With r2SCAN+D4, we obtain for SrO2H2 (Pnma, No. 62) an atomic volume of 11.5 A^3/atom.

With vdW-DF-cx, we obtain for pyrochlore Ti2Y2O7 (Fd-3m, No. 227) a calculated minimum direct energy gap of 2.87 eV.

Calculations on orthorhombic Ca2Ge (on the r2SCAN structure) with r2SCAN0 yield a calculated energy band gap of 1.51 eV.

Calculations on MgBaF4 (Cmc21, No. 36) with revPBE+D3 yield a ΔEf of -3.69 eV/atom.

With PBEsol, we obtain for Nb3Br8 (R-3m, No. 166) a ΔEf of -0.98 eV/atom.

Calculations on B1 NaF with OFR2 yield an atomic volume of 12.1 A^3/atom. Experiment gives it a volume of 12.49 Å³/atom (341 K, diffraction).

With HSEsol, we obtain for AlB2-type NbB2 an atomic volume of 9.0 A^3/atom.

With r2SCANh, we obtain for hexagonal LaBr3 (P63/m) (on the r2SCAN+rVV10 structure) a calculated energy band gap of 4.57 eV. As measured, it has an optical gap of 5.4 eV (10 K, synchrotron luminescence excitation spectra).

Calculations on CrF3 (R-3c, No. 167) with LDA yield a spin moment of chromium of 2.22 Bohr magnetons. Experimentally, CrF3 (R-3c) has an ordered moment of 3 μB (rhombohedral VF3 type, for Cr, neutron diffraction).

With r2SCAN+rVV10, we obtain for orthorhombic Sb2S3 an atomization energy per atom of 3.28 eV/atom. Measurements on Sb2S3 (Pnma) find a cohesive energy of 3.12 eV per atom (heats of formation).

Calculations on B1 KBr with vdW-DF3-opt2 yield a TO phonon wavenumber at the Brillouin zone centre of 122 cm-1. When it is measured, the zone-centre TO phonon is 113 cm⁻¹ (rock-salt, single crystal, from assignment of second-order Raman spectra).

Calculations on Al2Mn3Si3O12 (Ia-3d, No. 230) with LAK yield a spin moment of manganese of 4.35 Bohr magnetons.

With LAK, we obtain for Mn2CaO4 marokite a calculated minimum direct energy gap of 2.18 eV.

With HSE06+D3, we obtain for GaGd4SbS9 (Aea2, No. 41) (remark: in its own antiferromagnetic order) a magnetization M of 0.00 μB per atom.

With PBE0, we obtain for tetragonal BiOI a highest phonon frequency as q → 0 including the nonanalytic term of 511 cm-1.

With PBE+D3, we obtain for Pr3Ga3Ge2O10S3 (P-62c) an atomic volume of 15.7 A^3/atom.

With r2SCAN, we obtain for SiB6 (Pm-3m, No. 221) (remark: from a calculation that gave no moduli) an elastic stiffness constant C11 of 417 GPa, an elastic stiffness constant C12 of 22.8 GPa, an elastic stiffness constant C13 of 22.8 GPa, an elastic stiffness constant C33 of 417 GPa, an elastic stiffness constant C44 of -13.3 GPa and an elastic stiffness constant C66 of -13.3 GPa.

With LDA, we obtain for niningerite (MgS) a K0 of 83 GPa. Experimentally, it has a bulk modulus of 78.9 GPa (powder, high-pressure equation of state).

With HSE06+D3, we obtain for Au2Zr (I4/mmm, No. 139) a spin moment of zirconium of 0.22 Bohr magnetons.

With rev-vdW-DF2, we obtain for half-Heusler NiDySb a lattice parameter a of 6.304 Å. Experimentally, it has a = 6.298 Å (MgAgAs type (half-Heusler)).

Calculations on rutile ZnF2 (P42/mnm) with optB88-vdW yield a calculated minimum direct energy gap of 3.56 eV. Measurements on it find a band gap of 7.0 eV.

Calculations on KAsSe2 (Cc, No. 9) (on the r2SCAN+rVV10 structure) with DD-RSH-CAM with spin-orbit coupling yield a calculated minimum direct energy gap of 2.94 eV.

With r2SCANh, we obtain for cristobalite-type BPO4 (I-4) (on the r2SCAN structure) a calculated minimum direct energy gap of 9.45 eV.

Calculations on β′-ZnCu with r2SCAN, Reuss's bound at 300 K yield a K0 of 124 GPa. In experiments on it, the bulk modulus is 116.2 GPa (298 K, adiabatic).